According to HSE06@PBE, ordered Cd0.5Zn0.5S (space group R3m) (-3% biaxial strain in the (0001) plane) has a computed band gap of 2.18 eV.

According to r²SCAN, B2 ClRb has a computed smallest direct gap of 5.488 eV. Experiment gives ClRb (Fm-3m) a band gap of 8.5 eV.

According to MACE-MPA-0+D3(BJ) (machine-learned potential), AlBi2O6Sc (space group P-6m2) has an elastic constant C44 of 76.34 GPa, a Poisson's ratio (Hill average) of 0.353, a longitudinal speed of sound in a polycrystal of 5.293 km/s, a transverse speed of sound in a polycrystal of 2.522 km/s and an elastic Debye temperature of 352.9 K.

At the r²SCAN level, ordered Ga0.25Al0.75N (space group Pm) (+2% biaxial strain in the (010) plane) shows an electron effective mass of 0.27 m_e.

According to PBE+D3(BJ), PbSSeZn (space group P3m1) (+0.75% uniaxial strain along [1-100]) (remark: doubtful: the gap is so narrow that the bands may be inverted) has a hole mass (harmonic mean over directions) of 0.304 m_e.

According to r²SCAN, tausonite (O3SrTi) has a formation energy of -3.46 eV/atom. In experiments on O3SrTi (Pm-3m), the formation enthalpy is -397 kcal/mol (perovskite, 298 K).

At the PBE0@PBE level, MoSeTe (space group P3m1) (-1.5% biaxial strain in the (0001) plane) shows a computed smallest direct gap of 1.798 eV.

According to WC, LuYAl2O6 (space group R32) has a computed smallest direct gap of 5.351 eV.

At the PBEsol level, AlCo (space group R-3m) shows a formation energy of -0.25 eV/atom. Measurements on AlCo (Pm-3m) find a formation enthalpy of -26.4 kcal/mol, or -0.572 eV/atom (298 K).

At the PBE level, BiKO2 (space group P6_3/mmc) shows a formation energy of -1.06 eV/atom.

According to PBE+D3(BJ), ordered In0.5Ga0.5Se (space group P6_3mc) has a formation energy of -0.49 eV/atom.

At the LDA level, ordered Ta0.5Nb0.5N (space group Imm2) shows a shear modulus (Hill average) of 268.4 GPa, a Young's modulus (Hill average) of 647.3 GPa, a Poisson's ratio (Hill average) of 0.206, a longitudinal speed of sound in a polycrystal of 7.794 km/s and a transverse speed of sound in a polycrystal of 4.744 km/s.

According to CHGNet 0.3.0 (machine-learned potential), MnTe (space group P6_3/mmc) (-1% biaxial strain in the (0001) plane) has a volume of 22.6 Å³/atom. In the lab, unstrained MnTe (Fm-3m) shows a volume of 26.73 Å³/atom (diffraction).

At the PBEsol level, HfN3Zr2 (space group Cmcm) (-2% biaxial strain in the (001) plane) shows a density of states within about 0.4 eV of the Fermi level of 0.294 states/eV per atom, an energy relative to the unstrained cell of 20.97 meV/atom and a mean in-plane stress, positive in tension of -14.99 GPa.

According to Tersoff (force field), Si-XII has a bulk modulus of 91 GPa. When it is measured, the bulk modulus is 108 GPa (Si-XII (r8), pressure derivative fixed at 5, compression).

At the r²SCAN level, Bi3LaO8 (space group Cm) (+1.5% biaxial strain in the (100) plane) shows a longest distance from La to its first shell of neighbours of 2.634 Å and a strain normal to the (100) plane of -1.052 %.